crystal; symmetry; case; functional; vL (polycrystal) [km/s]; transverse wave speed cT in a polycrystalline solid [km/s]; Debye temperature derived from elastic moduli [K]; experimental value
LaIrRh; Imma; -; DFT-PBEsol; 4.406; 2.139; 271.3; -
TaW3Ni2; Fmm2; -; DFT-PBEsol; 5.374; 2.912; 399.6; -
K3Sc3SeS2Te3; Cm; -; DFT-PBEsol; 4.302; 2.507; 275.9; -
Ag2Al2SeS3; C2; -; DFT-PBEsol; 4.745; 2.147; 259.4; -
W6GeSi; Pm-3; -; SevenNet-0 (machine-learned potential); 4.911; 2.239; 301.7; -
Nb6IrRh; Pm-3; -; DFT-PBEsol; 5.846; 3.071; 400.4; -
SnSi5C6; C222; -; DFT-r2SCAN; 10.38; 6.528; 957.9; -
Mg2Co3In; Cmmm; -; DFT-PBEsol; 5.419; 3.018; 418.2; -
LaZn2GaGe; Imm2; -; DFT-PBEsol; 4.348; 2.393; 297.3; -
Zr3TiN; Pm-3m; -; SevenNet-l3i5 (machine-learned potential); 5.466; 2.433; 308.1; -
LuZrRu2; Fm-3m; -; DFT-PBEsol; 4.950; 2.621; 337.5; -
Co2AlSi; Fm-3m; -; MACE-MPA-0 (machine-learned potential); 7.460; 3.919; 589.5; -
Ca6AlPbO2; Fm-3m; -; DFT-PBEsol; 5.130; 2.963; 349.6; -
Co2B; C2/m; -; DFT-PBEsol; 6.968; 3.430; 560.7; -
ordered Cs0.25Rb0.75Te; Pm; -; DFT-PBEsol; 2.355; 1.366; 132.9; -
LaAgSn; F-43m; -; PET-OMAD-S (machine-learned potential); 3.450; 1.489; 166.1; -
ordered PdTe1.75Se0.25; P3m1; -; DFT-PBEsol; 3.584; 1.826; 213.3; -
SrCaPb2TeSeS2; Pm; -; DFT-PBEsol; 3.759; 2.128; 231.7; -
rocksalt TiC; -; -; PET-OMAD-S (machine-learned potential); 9.839; 5.593; 862.4; longitudinal speed of sound = 10.03 km/s (298 K), transverse speed of sound = 6.1 km/s (ceramic, 96% dense, pulse-echo ultrasonic), Debye temperature = 940 K (from elastic constants)
HfZn3; Pm-3m; lattice fixed to that of NbZn3; PET-OMAD-S (machine-learned potential); 4.405; 2.507; 339.6; -
YCu4Ag; F-43m; -; PET-OMat-S (machine-learned potential); 4.110; 1.922; 260.2; Debye temperature = 294 K (calorimetric, relaxation calorimetry)
Sr2ScNbO6; Fm-3m; -; MACE-MPA-0+D3(BJ) (machine-learned potential); 7.348; 4.229; 587.2; -
MgCd2Ir9; Imm2; -; DFT-PBEsol; 4.904; 2.593; 352.1; -
Y4HfZrP6; Cmmm; -; DFT-HSE06; 6.241; 3.754; 449.2; -